Calculated properties

PET-OMAD-S (machine-learned potential) predicts that B2 YIr in Pm-3m has a shear modulus (Hill average) of 27.65 GPa, a Young's modulus (Hill average) of 77.62 GPa, an elastic constant C11 of 144.7 GPa, an elastic constant C12 of 128.8 GPa, an elastic constant C44 of 59.21 GPa and a Poisson's ratio (Hill average) of 0.404.
MACE-MPA-0 (machine-learned potential) gives Ti2TaNbC4 in P4/mmm a shear modulus (Hill average) of 210.3 GPa, a Young's modulus (Hill average) of 514.0 GPa, an elastic constant C11 of 577.8 GPa, an elastic constant C12 of 215.3 GPa, an elastic constant C13 of 131.1 GPa and an elastic constant C33 of 661.0 GPa.
GGA-PBEsol gives ordered Ga0.5Al0.5P in P3m1 (under uniaxial strain of +2% in the [0001] direction) a shear modulus (Hill average) of 47.94 GPa, a Young's modulus (Hill average) of 120.0 GPa, an elastic constant C11 of 153.4 GPa, an elastic constant C12 of 53.12 GPa and an elastic constant C13 of 34.89 GPa.
PET-OMAD-S (machine-learned potential) predicts that magnesite (MgCO3) has a shear modulus (Hill average) of 72.44 GPa, a Young's modulus (Hill average) of 178.3 GPa, an elastic constant C11 of 263.7 GPa, an elastic constant C12 of 67.40 GPa, an elastic constant C13 of 51.32 GPa and an elastic constant C33 of 158.2 GPa. In the lab, it shows a shear modulus of 69.9 GPa (Brillouin scattering), a Young's modulus of 169.7 GPa (magnesite), a C11 of 259 GPa (magnesite), a C12 of 75.6 GPa (magnesite, 298 K), a C13 of 58.8 GPa (magnesite, 298 K) and a C33 of 156 GPa (magnesite, 298 K).
GGA-PBE gives NaCl-type NaI a shear modulus (Hill average) of 8.58 GPa, a Young's modulus (Hill average) of 21.76 GPa, an elastic constant C11 of 31.16 GPa, an elastic constant C12 of 7.95 GPa, an elastic constant C44 of 6.99 GPa and a highest zone-centre vibration of the computed cell of 116.9 cm⁻¹. In experiments on NaI (Fm-3m), the shear modulus is 8.6 GPa (rock salt, single crystal, 295 K, Hill average of single-crystal constants, ultrasonic pulse), the Young's modulus is 22 GPa, the C11 is 30.2 GPa (rocksalt), the C12 is 9.12 GPa (cubic, single crystal) and the C44 is 7.33 GPa (cubic, single crystal).
GGA-PBEsol gives ordered Ga0.5Al0.5N in R3m (under uniaxial strain of +0.5% in the [1-100] direction) a shear modulus (Hill average) of 111.1 GPa, a Young's modulus (Hill average) of 279.7 GPa, an energy relative to the unstrained cell of 0.224 meV/atom, a uniaxial stress, positive in tension of 1.490 GPa and a Poisson's ratio (Hill average) of 0.259.
PET-OMAD-S (machine-learned potential) gives hcp Zn in P63/mmc a shear modulus (Hill average) of 27.78 GPa, a Young's modulus (Hill average) of 74.72 GPa, an elastic constant C11 of 155.7 GPa, an elastic constant C12 of 70.57 GPa, an elastic constant C13 of 65.16 GPa and an elastic constant C33 of 74.67 GPa. Measurements on it find a shear modulus of 41.9 GPa (hcp, polycrystal, 293 K), a Young's modulus of 104.5 GPa (298 K, commercial purity), a C11 of 163.7 GPa (single crystal, 300 K), a C12 of 34.2 GPa (single crystal, 298 K, adiabatic), a C13 of 53 GPa (single crystal, 300 K) and a C33 of 63.47 GPa (hcp, single crystal, 295 K, adiabatic).
PET-OMAD-S (machine-learned potential) predicts that ordered K0.5Na1.5O in Pn-3m has a shear modulus (Hill average) of 9.87 GPa, a Young's modulus (Hill average) of 27.49 GPa, a highest zone-centre vibration of the computed cell of 395.5 cm⁻¹, an energy of mixing from Na2O and K2O in the Fm-3m structure of 65.67 meV/atom, a Poisson's ratio (Hill average) of 0.393 and a longitudinal speed of sound in a polycrystal of 4.853 km/s.